First-principles data

Compound	Symmetry	System	expt.	Functional	Remark	Result
CuV2O6	P-1	-	-	r2SCAN	-	magnetic moment per atom 0.11 μB/atom
KLuO2	R3m	-	-	r2SCAN	-	mean atomic volume 15.4 Å³ per atom
V2Te	P4/nmm	on the lattice of Ta2Te	-	PBEsol+DMFT	-	largest screened d-shell local moment in the paramagnetic phase 0.542 Bohr magnetons; largest equal-time local magnetic moment of any d shell 1.997 Bohr magnetons; quasiparticle mass enhancement 1/Z 1.444
GeSi11	Pmm2	-	-	r2SCAN	-	direction-averaged hole mass m_h (harmonic mean) 0.227 m_e; arithmetic mean of the Voigt and Reuss shear moduli 68.37 GPa; Hill-averaged Young's modulus 165.6 GPa; Poisson's ratio (Hill) 0.211; Vickers hardness predicted by an empirical model 10.32 GPa
RbCdSbBr3Cl3	P1	+1.6% uniaxial strain along [100]	-	r2SCAN	-	mean atomic volume 35.4 Å³ per atom
TaVSn	Imma	-	-	r2SCAN	without LO-TO splitting	top zone-centre optical mode 400 cm⁻¹
YO2	Immm	on the lattice of LaO2	-	HSE06	-	calculated lowest direct band-gap energy E_dir 4.673 eV
TiPdZnIn	F-43m	-	-	r2SCAN	-	mass density 8.481 g/cc; nearest-neighbor distance averaged over all atoms 2.771 angstrom; lattice parameter a 6.399 angstrom; mean distance d_avg of the 8 nearest atoms from the Zn site 2.771 angstrom
Sr2HfSnO6	C2/m	-	-	r2SCAN+D3(BJ)-ATM	-	static k value 20.9
Ti2PtNiAl2	P-6m2	-	-	r2SCAN	-	(ρλ)_c 4.621 10⁻¹⁶ Ω m²
MgV2O6	C2/m	-0.8% biaxial strain in the (010) plane	unstrained MgV2O6 (C2/m): volume = 11.28 Å³/atom (diffraction)	PET-OMat-S (machine-learned potential)	-	mean atomic volume 13.7 Å³ per atom
SrBaNI	P-3m1	-	-	PBEsol	doubtful	one-third of the trace of the high-frequency dielectric tensor 6.040; directionally averaged long-wavelength refractive index 2.458